{"formula": "Zr3NiO", "sg": "Cmcm", "xc": "DFT (r2SCAN)", "remark": "without LO-TO splitting", "highest phonon wavenumber at q = 0 (without LO–TO splitting) [cm^-1]": 418}
{"formula": "ordered Ba0.5Sr0.5Te", "sg": "P4/mmm", "case": "external pressure of 3 GPa", "xc": "DFT (PBEsol)", "lowest Γ-point phonon frequency excluding acoustic modes (imaginary reported as negative) [cm^-1]": 39.53}
{"formula": "Sc2O2S", "sg": "P-3m1", "case": "on the lattice of Sc2O2Se", "xc": "AM05", "calculated minimum direct band gap [eV]": 2.658}
{"formula": "TaMoCoPt", "sg": "Pmmm", "xc": "SCAN+rVV10", "formation energy per atom [eV per atom]": -0.39}
{"formula": "Heusler NbRu2Ga", "sg": "Fm-3m", "case": "on the lattice of NbRu2Al", "xc": "r2SCAN-L", "DOS within ~0.2 eV of EF [states/eV per atom]": 0.058}
{"formula": "Cd2Zn2S3Se", "sg": "Pm", "case": "on the lattice of Mg2Zn2S3Se", "xc": "DFT (PBEsol)", "lowest Γ-point phonon frequency excluding acoustic modes (imaginary reported as negative) [cm^-1]": 38.52, "direction-averaged optical dielectric constant": 6.438, "directionally averaged long-wavelength refractive index": 2.537}
{"formula": "ordered PbGe0.5Sn0.5", "sg": "P3m1", "xc": "DFT (PBEsol)", "lowest Γ-point phonon frequency excluding acoustic modes (imaginary reported as negative) [cm^-1]": 18.10}
{"formula": "alpha-PbBiVO5", "xc": "DFT (r2SCAN)", "static dielectric constant": 24.0}
{"formula": "KNa2BN2", "sg": "I4/mmm", "xc": "DD-r2SCANH", "calculated minimum direct band gap [eV]": 4.879}
{"formula": "LaTlSSe", "sg": "P-6m2", "case": "in the YTlSSe lattice", "xc": "DFT (r2SCAN)", "mean NN distance [Å]": 2.955, "mean distance d_avg of the 6 nearest atoms from the La site [Å]": 2.894}
{"formula": "V2Pd", "sg": "P4/nmm", "case": "external pressure of 4 GPa", "xc": "PET-OMat-S (machine-learned potential)", "remark": "without LO-TO splitting", "highest phonon wavenumber at q = 0 (without LO–TO splitting) [cm^-1]": 316}
{"formula": "Mg2SnSiN4", "sg": "I-42m", "case": "at 2 GPa", "xc": "DD-RSH-CAM", "calculated electronic band gap [eV]": 3.43}
{"formula": "Zr2TiAu", "sg": "P4/mmm", "case": "-0.8% biaxial strain in the (100) plane", "xc": "PET-OMat-S (machine-learned potential)", "remark": "without LO-TO splitting", "highest phonon wavenumber at q = 0 (without LO–TO splitting) [cm^-1]": 248}
{"formula": "Ga2SeTe2", "sg": "Imm2", "case": "+2% isotropic strain within the (001) plane", "xc": "LC-ωPBE", "calculated minimum direct band gap [eV]": 6.394, "experiment": "unstrained Ga2SeTe2 (defect zincblende with ordered vacancy planes, F-43m): band gap = 1.22 eV (optical transmission and reflectance)"}
{"formula": "PtCoO2", "sg": "R-3m", "xc": "HISS", "remark": "without LO-TO splitting", "highest phonon wavenumber at q = 0 (without LO–TO splitting) [cm^-1]": 813, "experiment": "highest zone-centre phonon = 728 cm⁻¹ (delafossite, A1g, highest of Raman-active modes only, Raman scattering)"}
{"formula": "Ti2Si3C5", "sg": "P3m1", "xc": "DFT (r2SCAN)", "atomic volume [A^3/atom]": 11.4}
{"formula": "Sr4Ag3AuP2Sb2", "sg": "Imm2", "xc": "HSE12s", "DOS within ~0.4 eV of EF [states/eV per atom]": 0.036, "enthalpy of mixing ΔH_mix from the P-6m2 end members Sr2Ag2PSb and Sr2Au2PSb [meV/atom]": 7.843}
{"formula": "K3ScCl6", "sg": "R-3", "xc": "DFT (PBEsol)", "lowest Γ-point phonon frequency excluding acoustic modes (imaginary reported as negative) [cm^-1]": 56.83, "direction-averaged optical dielectric constant": 2.653, "directionally averaged long-wavelength refractive index": 1.629, "optical birefringence (extraordinary minus ordinary)": 0.023}
{"formula": "NaHF", "sg": "C2/m", "xc": "PBEsol+D4", "atomic volume [A^3/atom]": 12.3}
{"formula": "MnCuZn6", "sg": "P4/mmm", "xc": "mTASK", "DOS within ~0.2 eV of EF [states/eV per atom]": 0.227, "spin polarisation near the Fermi level [%]": -20.60, "highest spin moment of any atom [μB]": 4.074}
{"formula": "Ag2TiSe3", "sg": "Imm2", "xc": "DFT (r2SCAN)", "lattice parameter a [Å]": 4.181, "cell parameter along the b axis [Å]": 12.27, "c-axis lattice parameter [Å]": 6.074, "ρ [g/cm^3]": 5.336, "mean NN distance [Å]": 2.465}
{"formula": "Ba2Cu3Al", "sg": "Cm", "xc": "DFT (r2SCAN)", "DOS within ~0.2 eV of EF [states/eV per atom]": 0.649}
{"formula": "Ta5Pt", "sg": "C2/m", "xc": "N12", "calculated electronic band gap [eV]": 0.00}
{"formula": "Ni5ZnSe", "sg": "P4/mmm", "xc": "HSEsol", "calculated electronic band gap [eV]": 0.00}